Simulation summary

r²SCAN+D3(BJ) gives RuO$_4$ (ruthenium tetroxide) (space group No. 15) a volume per atom of 14.8 Å^3/atom.
MACE-MPA-0 (machine-learned potential) predicts that Pb1 S1 Se1 Sn1 (space group No. 8) has a volume per atom of 27.9 Å^3/atom.
LDA gives MgZn4SSe4 (space group I-4m2) a volume per atom of 22.3 Å^3/atom.
r²SCAN+rVV10 gives Ba1 Co1 O2 (space group No. 63) a volume per atom of 16.0 Å^3/atom. As measured, Ba1 Co1 O2 (P3121) has a volume of 16.62 Å³/atom (diffraction).
MS-B86bl gives Au1 Pd1 Sb1 (space group No. 216) a volume per atom of 21.0 Å^3/atom.
r²SCAN predicts that Y4P3Se (space group I4/mmm) has a volume per atom of 23.1 Å^3/atom.
PET-OMat-S (machine-learned potential) predicts that ordered ZnS$_{0.5}$Se$_{0.5}$ (space group No. 31) has a volume per atom of 21.8 Å^3/atom.
r²SCAN+rVV10 predicts that C1 Mo2 (space group No. 164) has a volume per atom of 12.4 Å^3/atom.
GGA-PBEsol gives ZnAl2O4 spinel (space group Fd-3m) (-3% biaxial strain in the (110) plane) a volume per atom of 9.1 Å^3/atom. Experimentally, unstrained ZnAl2O4 (Fd-3m) has a volume of 9.44 Å³/atom (diffraction).
HSE gives Ta3WSi2 (space group Fmm2) a volume per atom of 15.6 Å^3/atom.
WC predicts that Ag1 Li1 Zn2 (space group No. 225) has a volume per atom of 14.6 Å^3/atom.
PET-OMAD-S (machine-learned potential) predicts that Hg3 K1 Na2 P1 Sb1 (space group No. 160) (remark: doubtful: it relaxed to a cell whose proportions differ from the given one's by over 8%) has a volume per atom of 27.1 Å^3/atom.